HfZr2O6 (Immm), at 4.5 GPa by HSE06@PBE → calculated smallest direct gap 5.633 eV
MoIrGe2 (P21), -2.4% biaxial strain in the (001) plane by DFT (PBEsol) → volume 14.8 Å³ per atom
face-centered cubic cobalt by DFT (PBE) → elastic constant C12 175.3 GPa, elastic constant C44 146.4 GPa, largest spin moment on one atom 1.642 μB, transverse speed of sound in a polycrystal 3.357 km/s, elastic Debye temperature 504.1 K [measured: C12 160 GPa (298 K), C44 92 GPa (298 K), Debye temperature 410 K (cubic); Co (P63/mmc): transverse speed of sound 3000 m/s; Co (cubic close-packed (fcc), nanocrystalline, Fm-3m): ordered moment 1.8 μB (film, 21.6 nm, for Co, 300 K, SQUID magnetometry)]
In2SbF (P-6m2) by rev-vdW-DF2 (remark: doubtful) → density of states within about 0.2 eV of the Fermi level 0.430 states/eV per atom
InScN2 (P-4m2) by DFT (PBE) → elastic constant C13 111.0 GPa, elastic constant C33 158.6 GPa, elastic constant C44 61.58 GPa, Poisson's ratio (Hill average) 0.345, longitudinal speed of sound in a polycrystal 6.117 km/s, transverse speed of sound in a polycrystal 2.976 km/s
Mn4CoC2P (I4/mcm) by DFT (PBE) → largest spin moment on one atom 0.000 μB
ScNbN2Br2, atomically thin sheet by DFT (PBEsol) (remark: doubtful) → electron affinity 6.11 eV
SnSe2, sheet, on the lattice of SnS2 by DFT (PBE) → ionization potential 5.79 eV
Sc2GaN3 (I4/mmm) by SevenNet-l3i5 (machine-learned potential) → shear modulus (Hill average) 119.7 GPa, Young's modulus (Hill average) 299.1 GPa, elastic constant C11 358.7 GPa, elastic constant C12 85.00 GPa, elastic constant C13 144.6 GPa, elastic constant C33 330.0 GPa
Sc2H3P3O9 (P63/m), +0.75% biaxial strain in the (0001) plane by DFT (PBE) → strain normal to the (0001) plane -0.155 %
Sn2SSe3 (P-3m1), under biaxial strain of +0.5% in the (0001) plane by r2SCAN+D3(BJ) → mean electron mass 0.36 electron masses
zinc-blende ZnS, under biaxial strain of +3% in the (001) plane by BLYP → lowest optical phonon at the zone centre (negative if imaginary) 226.9 cm⁻¹
ZrPdSe4 (P2/m), ε_[001] = +2.4%, uniaxial by rev-vdW-DF2 → volume 22.8 Å³ per atom
Sr2HfRuO6 (C2/m) by DFT-LDA → volume 12.3 Å³ per atom
Ca2HfSnO6 (P4/mmm) by rSCAN (remark: doubtful) → hole mass (harmonic mean over directions) 1.390 m_e
Li2SrSnS4 (I-42m) by optB88-vdW → volume 22.5 Å³ per atom [measured: volume 21.94 Å³/atom (296 K, diffraction)]